PET-OMat-S (machine-learned potential) gives B3NAs2 (P3m1) a cell volume per atom of 11.4 Å³/atom.
DFT-PBEsol gives tetragonal Ba₂Ni₃Sb₂O₂ (I4/mmm, #139) a cell volume per atom of 19.1 Å³/atom.
PET-OMAD-S (machine-learned potential) gives hexagonal Ag₂Ge₃ (P6₃/mmc, #194) a cell volume per atom of 19.4 Å³/atom.
DFT-r2SCAN predicts that rhombohedral BaNiCl₆ (R-3m, #166) has a cell volume per atom of 24.4 Å³/atom.
r²SCAN+D3(BJ) gives C20H14N2 (P-1) (at 1 GPa) a cell volume per atom of 8.3 Å³/atom. Experiment gives C20H14N2 (P-1) at ambient pressure a volume of 9.23 Å³/atom (293 K, diffraction).
DFT-PBEsol predicts that tetragonal Y₃Pd₂Al (P4/mmm, #123) has a cell volume per atom of 21.5 Å³/atom.
DFT-PBEsol gives PbSnTe2 (P4/mmm) (-2.25% biaxial strain in the (001) plane) a cell volume per atom of 30.9 Å³/atom.
SCAN+rVV10 predicts that tetragonal AgCuBi (I4/mmm, #139) has a cell volume per atom of 19.6 Å³/atom.
DFT-PBEsol gives tetragonal V₂CoIrSi₂ (P-4m2, #115) (uniaxial strain ε = +2% along [110]) a cell volume per atom of 14.3 Å³/atom.
MACE-MPA-0+D3(BJ) (machine-learned potential) gives Sn2WMoS8 (P3m1) a cell volume per atom of 19.4 Å³/atom.
DFT-PBEsol predicts that Mn8Zn (I4/mmm) has a cell volume per atom of 10.8 Å³/atom.
PET-OMat-S (machine-learned potential) predicts that trigonal NiAu₂In₂ (P-3m1, #164) has a cell volume per atom of 19.9 Å³/atom.
DFT-r2SCAN gives cubic TiIr₇ (Fm-3m, #225) a cell volume per atom of 14.3 Å³/atom.
PET-OMat-S+D3(BJ) (machine-learned potential) predicts that triclinic C₁₄H₁₆Sb₂S₆ (P-1, #2) (under an applied pressure of 4 GPa) has a cell volume per atom of 10.0 Å³/atom.
DFT-PBEsol predicts that tetragonal CaCoNiSi₂ (P4₂/mmc, #131) has a cell volume per atom of 14.7 Å³/atom.
N12 gives cubic SrIn₅O₈ (F-43m, #216) a cell volume per atom of 14.6 Å³/atom.
PET-OMat-S (machine-learned potential) predicts that rhombohedral Ca₃Ni₈In (R3m, #160) has a cell volume per atom of 15.0 Å³/atom.
PET-OMat-S (machine-learned potential) predicts that cubic Rb₂NaSmCl₆ (Fm-3m, #225) has a cell volume per atom of 32.5 Å³/atom.
BEEF-vdW gives cubic ScNiLiAl (F-43m, #216) a cell volume per atom of 14.8 Å³/atom.
MACE-MPA-0 (machine-learned potential) predicts that rhombohedral BaCa₂Cu₂Si₂ (R-3m, #166) has a cell volume per atom of 26.8 Å³/atom.
DFT-r2SCAN gives tetragonal Ca₅Pb₄Al (P4/mmm, #123) a cell volume per atom of 28.9 Å³/atom.
PET-OMat-S (machine-learned potential) gives cubic Sr₄Te₃S (Pm-3m, #221) (uniaxial strain ε = +2% along [001]) a cell volume per atom of 36.2 Å³/atom.
DFT-r2SCAN gives triclinic KSeO₄ (P-1, #2) (uniaxial strain ε = +0.75% along [100]) a cell volume per atom of 17.1 Å³/atom.
HSE12s gives orthorhombic HfRh₅ (Cmmm, #65) (+0.5% (001) biaxial strain) a cell volume per atom of 14.5 Å³/atom.